Formula, Space group, Theory, Atomic volume [Å3/atom], lab value
rhombohedral Hf3NbC2N2, "R-3m, no. 166", DFT-r2SCAN, 11.8, -
Ag2TaNbO6, P4/mmm, DFT-r2SCAN, 12.4, -
tetragonal FeNi14P, "P4/mmm, no. 123", DFT-r2SCAN, 10.6, -
cubic Co10SnB3, "Fm-3m, no. 225", DFT-r2SCAN, 10.2, -
C5H3BrN2S, P21/c, r²SCAN+rVV10, 12.6, "volume = 13.05 Å³/atom (100 K, diffraction)"
tetragonal CaMg4Ge2, "P4_2/mnm, no. 136", DFT-r2SCAN, 22.0, -
LiNiInF6, P42nm, r²SCAN+U, 11.8, -
monoclinic NaAg2ZnF6, "P2_1/c, no. 14", DFT-r2SCAN, 12.9, -
triclinic LiIn2TiCl6, "P-1, no. 2", r²SCAN+U, 24.5, -
In2BiSe, I41/amd, r²SCAN+rVV10, 27.4, -
orthorhombic HfNiRhIr, "Pmmm, no. 47", DFT-r2SCAN, 14.4, -
NaPdCl4, P21/c, r²SCAN+rVV10, 22.9, -